orthorhombic YInAlN$_3$ (Imm2), at a pressure of 16 GPa by HSE06@PBE → calculated band gap 2.93 eV
tetragonal ordered In$_{0.5}$Ga$_{0.25}$Al$_{0.25}$N (I$\bar{4}$), ε$_{biax}$ = +3% in the (001) plane by PBEsol (remark: doubtful) → mean electronic relative permittivity 7.203, long-wavelength refractive index (mean over directions) 2.684
AlB3N4 (P-4m2), -3% biaxial strain in the (110) plane by SCAN → volume 6.6 Å³ per atom
trigonal LaLuO$_3$ (P3m1), ε$_{biax}$ = +1.2% in the (0001) plane by MACE-MPA-0 (machine-learned potential) (remark: without LO-TO splitting) → highest zone-center phonon 503 cm⁻¹
trigonal In$_2$BN$_3$ (P3m1) by B3LYP → calculated band gap 1.68 eV
CoAuAs2S2 (P21), -1.5% biaxial strain in the (010) plane by PBE → calculated band gap 0.00 eV
alpha-GaPO4 (P3121), +1.2% biaxial strain in the (0001) plane by PBE → electron effective mass 0.52 electron masses
rhombohedral BaLa$_2$TiO$_6$ (R32), at a pressure of 4 GPa by PW91 → volume 17.2 Å³ per atom
PbCuSe2 (P4/mmm) by MACE-MPA-0 (machine-learned potential) → formation energy -0.08 eV per atom
trigonal Sc$_5$GaN$_6$ (P3m1), with the lattice vectors of In$_5$GaN$_6$ by PBEsol → calculated band gap 2.16 eV
fluorite SrCl2 (Fm-3m), on the lattice of BaCl2 by RPBE → hole mass (harmonic mean over directions) 1.429 m_e
Al3InP4 (Amm2), Ima2 order by PBE → density 2.999 g/cm³, mean distance to the nearest neighbour 2.402 Å, lattice constant a 3.968 Å, lattice constant b 7.943 Å, lattice constant c 11.23 Å
tetragonal MnFe$_6$Co (P4/mmm), ε$_{biax}$ = -1% in the (001) plane by PBE → lattice constant a 5.616 Å, lattice constant c 2.859 Å, density 8.266 g/cm³, mean distance to the nearest neighbour 2.443 Å, shortest distance from Co to its first shell of neighbours 2.455 Å, longest distance from Co to its first shell of neighbours 2.455 Å
monoclinic ordered PbZr$_{0.5}$Hf$_{0.5}$Se$_3$ (Cm) by PBEsol (remark: doubtful) → electron effective mass 0.55 electron masses
tetragonal ordered Zr$_{0.5}$Ti$_{0.5}$Se$_2$ (P4/mmm) by PBEsol → formation energy -0.88 eV per atom
rhombohedral Al$_2$NP (R3m) by PBE+D3 → elastic constant C44 55.33 GPa
orthorhombic ZrGeSi (Fdd2), at a pressure of 1.5 GPa by PBE → calculated band gap 0.00 eV
tetragonal ZrO$_2$, under +3% shear between [001] and [100] by PBE → calculated band gap 4.03 eV; vs observed: unstrained ZrO2 (tetragonal, P42/nmc): band gap 5.78 eV (direct)
hexagonal CaNi$_4$B (P6/mmm) by PBE → formation energy -0.31 eV per atom
Hf4Se7Te (Cm) by LAK → calculated band gap 0.48 eV
delta2-MoN by PW91 → density of states within about 0.2 eV of the Fermi level 0.481 states/eV per atom, mean Fermi velocity 6.765 10⁵ m/s
CsCl-type ScRu by MS2 → density of states within about 0.2 eV of the Fermi level 0.724 states/eV per atom, mean Fermi velocity 6.243 10⁵ m/s
Pb₂RuSnO₆ (P4/mmm, no. 123) by SevenNet-0 (machine-learned potential) → volume 13.5 Å³ per atom
rhombohedral ordered AlIn$_{0.5}$Ga$_{0.5}$O$_3$ (R3), under uniaxial strain of +1.6% in the [11$\bar{2}$0] direction, other dimensions fixed by PBEsol → energy relative to the unstrained cell 2.731 meV/atom, uniaxial stress, positive in tension 6.071 GPa
rhombohedral ordered Ge$_{1.5}$Si$_{1.5}$N$_4$ (R3), ε$_{biax}$ = -1.6% in the (0001) plane by LDA → mean in-plane stress, positive in tension -8.808 GPa
monoclinic ordered Ge$_{0.5}$Si$_{0.5}$O$_2$ (P2) by PBEsol → volume 13.2 Å³ per atom
rhombohedral Sb$_2$Se$_2$Te (R$\bar{3}$m), ε$_{biax}$ = -1% in the (0001) plane by PBE+D3(BJ) → volume 27.6 Å³ per atom; vs observed: unstrained Sb2Se2Te (R3m): volume 28.79 Å³/atom (diffraction)
orthorhombic ordered MnS$_{0.5}$Se$_{0.5}$ (C222), under +3.38% shear between [001] and [100] by RPBE → largest spin moment on one atom 4.210 μB
trigonal Te (P3221) by LDA (remark: without LO-TO splitting) → highest zone-center phonon 125 cm⁻¹; vs observed: highest zone-centre phonon 140 cm⁻¹ (trigonal, 300 K, Raman scattering)
WReS2Se2, sheet by PBEsol → calculated band gap 0.00 eV
GaBBi2 (P3m1), +1.6% biaxial strain in the (0001) plane by PBE → calculated band gap 0.00 eV
tetragonal ZrMn$_4$P$_2$ (P4$_2$/mnm) by PBE → calculated gap between filled and empty bands at the mesh's k-points, which can be wider than the band gap (0 if under 0.1 eV) 0.00 eV